Computed values

formula	space group	system	theory	remark	result	experimental value
VO2	I4/m	-	HSE03	doubtful	theoretical band gap 0.86 eV	VO2 (phase not stated): band gap = 0.67 eV (semiconducting state, below transition)
orthorhombic HfTe$_5$	Cmcm	vanadium incorporated on the Hf sublattice, substitution level 1/6	r²SCANh	doubtful	theoretical widest gap near the Fermi level 0.287 eV; theoretical gap between filled and empty levels 0.287 eV	undoped HfTe5 (Cmcm): band gap = 0.01 eV (single crystal, 4.2 K, magneto-infrared Landau level spectroscopy)